Computed values

* monoclinic Zn$_{2}$Cd$_{4}$S$_{3}$Te$_{3}$ in Cm, (001) biaxial strain, ε = -0.5%: hybrid DFT (HSE06) lattice constant a 22.66 Å, lattice constant b 4.233 Å, lattice constant c 6.952 Å, density 5.275 g/cm³, mean distance to the nearest neighbour 2.542 Å, shortest distance from S to its first shell of neighbours 2.441 Å
* tetragonal dicalcium silicate (Ca$_{2}$SiO$_{4}$) in I4/mmm, at a pressure of 16 GPa: hybrid DFT (HSE06) bulk modulus 238 GPa [measured: Ca2SiO4 (P21/c) at ambient pressure: bulk modulus 103 GPa (powder)]
* orthorhombic IrMo$_{3}$Ta$_{4}$ in Pmmm, ε$_{biax}$ = +2.4% in the (001) plane, all other strains zero: DFT (r2SCAN) mean distance to the nearest neighbour 2.786 Å, shortest distance from Ta to its first shell of neighbours 2.759 Å, longest distance from Ta to its first shell of neighbours 2.847 Å
* rhombohedral Sc$_{8}$AsP$_{3}$Te$_{4}$ in R$\bar{3}$m: PET-OMAD-S (machine-learned potential) shear modulus (Hill average) 57.13 GPa, Young's modulus (Hill average) 139.7 GPa, elastic constant C11 157.5 GPa, elastic constant C12 38.55 GPa, elastic constant C13 53.03 GPa, elastic constant C33 150.8 GPa
* trigonal Sn$_{2}$SrTe$_{3}$ in P$\bar{3}$m1: rVV10+SOC elastic constant C13 29.55 GPa, elastic constant C33 58.06 GPa, elastic constant C44 35.05 GPa, Poisson's ratio (Hill average) 0.254, longitudinal speed of sound in a polycrystal 3.510 km/s, transverse speed of sound in a polycrystal 2.015 km/s
* tetragonal Co$_{2}$FeSi in P4/mmm: RPA@PBEsol (remark: doubtful: it includes the strain energy of another functional's geometry) energy of formation -0.26 eV per atom [measured: Co2FeSi (Fm-3m): formation enthalpy -154 kJ/mol (powder, 298 K, high-temperature direct synthesis calorimetry)]
* TaWCo6 in Pmm2: PET-OMat-S (machine-learned potential) lowest optical phonon at the zone centre (negative if imaginary) 102.6 cm⁻¹
* Co3Si in Cmcm: DFT (PBEsol) computed band gap 0.00 eV [measured: Co3Si (phase not stated): band gap 0 eV (metallic, no gap)]